At the DFT-HSE06 level, the Va_F^{0} defect in ordered In0.5Ga0.5F3 (No. 163) (48-atom host supercell) shows a calculated widest gap in the density of states around EF of 5.729 eV and a calculated gap between the highest occupied and lowest unoccupied levels of 0.000 eV.

At the DFT-r2SCAN level, Hg substituting for Al (site 2 of 2) in Sc2GaAl2N5 (R3m) (1 in 8) shows a calculated widest gap in the density of states around EF of 1.049 eV and a calculated gap between the highest occupied and lowest unoccupied levels of 0.000 eV.

In experiments on undoped GaAs (phase not stated), the band gap is 1.42 eV (crystalline material). At the r²SCAN0 level, As-site Br in SC16 GaAs (Pa3̄, cubic) (1 in 16) shows a calculated widest gap in the density of states around EF of 1.267 eV and a calculated gap between the highest occupied and lowest unoccupied levels of 1.267 eV.

At the DFT-PBEsol level, the H_i^{0} defect in KAgZrF6 (No. 149) (27-atom host supercell) shows a calculated widest gap in the density of states around EF of 3.151 eV and a calculated gap between the highest occupied and lowest unoccupied levels of 0.276 eV.

At the HISS level, the Se_O defect (4-fold site) in La2Ni2O5 (No. 15) (site fraction 1/20) shows a calculated widest gap in the density of states around EF of 3.407 eV, a calculated gap between the highest occupied and lowest unoccupied levels of 3.407 eV, a total magnetic moment per cell of 8 μ_B and a largest local spin magnetic moment μ_spin of 1.733 μ_B.

At the DFT-r2SCAN level, the Bi_Se defect in Zn3Se2Te (No. 119) (site fraction 1/10) shows a calculated widest gap in the density of states around EF of 0.828 eV and a calculated gap between the highest occupied and lowest unoccupied levels of 0.000 eV.

Measurements on Mg0.25Zn0.75O (alloy, wurtzite, P63mc) find a band gap of 3.8 eV (film, 300 K, optical absorption). At the DFT-HSE06 level, ordered Mg0.25Zn0.75O (No. 26) shows a calculated widest gap in the density of states around EF of 3.041 eV and a calculated gap between the highest occupied and lowest unoccupied levels of 3.041 eV.

According to DFT-HSE06, the Va_Sc^{0} defect in Sc2Ga2GeO8 (No. 12) (26-atom host supercell) has a calculated widest gap in the density of states around EF of 2.375 eV, a calculated gap between the highest occupied and lowest unoccupied levels of 2.375 eV, a total magnetic moment per cell of 3 μ_B and a largest local spin magnetic moment μ_spin of 0.832 μ_B.

Experimentally, undoped BeTe (F-43m) has a band gap of 2.8 eV (indirect). According to r²SCAN+rVV10, the Pt_Be defect in B3 beryllium telluride (site fraction 1/16) (remark: doubtful: the moment doesn't fit the electron count, so bands are partly filled on this k-mesh) has a calculated widest gap in the density of states around EF of 1.605 eV and a calculated gap between the highest occupied and lowest unoccupied levels of 0.000 eV.

At the DFT-HSE06 level, the Va_Br^{0} defect (site 6 of 6) in CsAg3Br6 (No. 1) (30-atom host supercell) shows a calculated widest gap in the density of states around EF of 2.477 eV.

As measured, undoped Mo3Te4 (hR15, R-3) has a band gap of 0 eV (a metal, no gap). According to DFT-r2SCAN, the Mn_Mo defect in Mo3Te4 (No. 148) (site fraction 1/12) has a calculated widest gap in the density of states around EF of 0.451 eV and a calculated gap between the highest occupied and lowest unoccupied levels of 0.000 eV.

At the DFT-HSE06 level, Al substituting for Mn in RbMnI3 (P63/mmc) (1 in 6) shows a calculated widest gap in the density of states around EF of 1.885 eV, a calculated gap between the highest occupied and lowest unoccupied levels of 0.910 eV, a total magnetic moment per cell of 4 μ_B and a largest local spin magnetic moment μ_spin of 4.530 μ_B.